Calculated properties

compound & symmetry & theory & remark & average volume per atom [Å3/atom] & expt. \\
\hline
monoclinic SnGe3Si8 & C2 & GFN1-xTB (tight binding) & - & 23.2 & - \\
monoclinic In2AgAu5O4 & Pm & SevenNet-0 (machine-learned potential) & - & 18.2 & - \\
MgNi2O3 & P-3m1 & SevenNet-0 (machine-learned potential) & - & 9.5 & - \\
monoclinic Na3Cl2Br & C2/m & PET-MAD-S 1.6 (machine-learned potential) & - & 23.4 & - \\
In3AlO6 & R3 & PBEsol & - & 11.5 & - \\
SnSi9 & Cm & GFN1-xTB (tight binding) & - & 22.8 & - \\
tetragonal Ge & I4_1/amd & MACE-MPA-0 (machine-learned potential) & - & 23.4 & Ge (Fd-3m): volume 22.64 Å³/atom (298 K, diffraction) \\
rhombohedral Pt4Bi5P3 & R3 & PET-OMat-S (machine-learned potential) & - & 22.2 & - \\
ZnTe & F-43m & PET-MAD-S 1.6 (machine-learned potential) & - & 28.5 & volume 28.08 Å³/atom (diffraction) \\
Sn3GeO8 & I-42m & rigid-ion Morse (force field) & - & 11.2 & - \\
monoclinic LiNbO3 & C2/m & revPBE & - & 13.0 & LiNbO3 (R3c): volume 10.61 Å³/atom (293 K, diffraction) \\
tetragonal ordered Ba0.5Ca0.5Hf0.75Ti0.25O3 & P-4 & LDA & - & 12.8 & - \\
monoclinic ordered Sn0.5Si0.5O2 & P2_1 & PBE & - & 16.6 & - \\
tetragonal CaZrO3 & I4/mcm & PBEsol & - & 13.0 & CaZrO3 (Pm-3m): volume 12.99 Å³/atom (diffraction) \\
rhombohedral ZnIn2S4 & R3m & r2SCAN+D3(BJ) & - & 22.7 & volume 22.65 Å³/atom (diffraction) \\
tetragonal InAl2As3 & I-4m2 & GFN1-xTB (tight binding) & doubtful: it relaxed to a cell whose proportions differ from the given one's by over 8% & 23.0 & - \\
orthorhombic BiVN2F2 & Cmmm & PBE & - & 14.3 & - \\
cubic Zn4S3O & P-43m & MACE-MPA-0 (machine-learned potential) & - & 17.9 & - \\
cubic Sc6In2CN & Fm-3m & PET-OMAD-S (machine-learned potential) & - & 17.7 & - \\
orthorhombic ZrN & Immm & PBE & - & 12.1 & ZrN (Fm-3m): volume 11.99 Å³/atom (diffraction) \\
TiW2 & C2/m & PET-OMat-S (machine-learned potential) & - & 16.1 & - \\
hexagonal CaZn5 & P6/mmm & LDA & - & 15.7 & - \\
orthorhombic Al3P2As & Pmn2_1 & LDA & - & 20.7 & - \\
orthorhombic ordered Al0.75In0.25P0.5As0.5 & Fmm2 & PET-OMAD-S+D3(BJ) (machine-learned potential) & - & 22.1 & - \\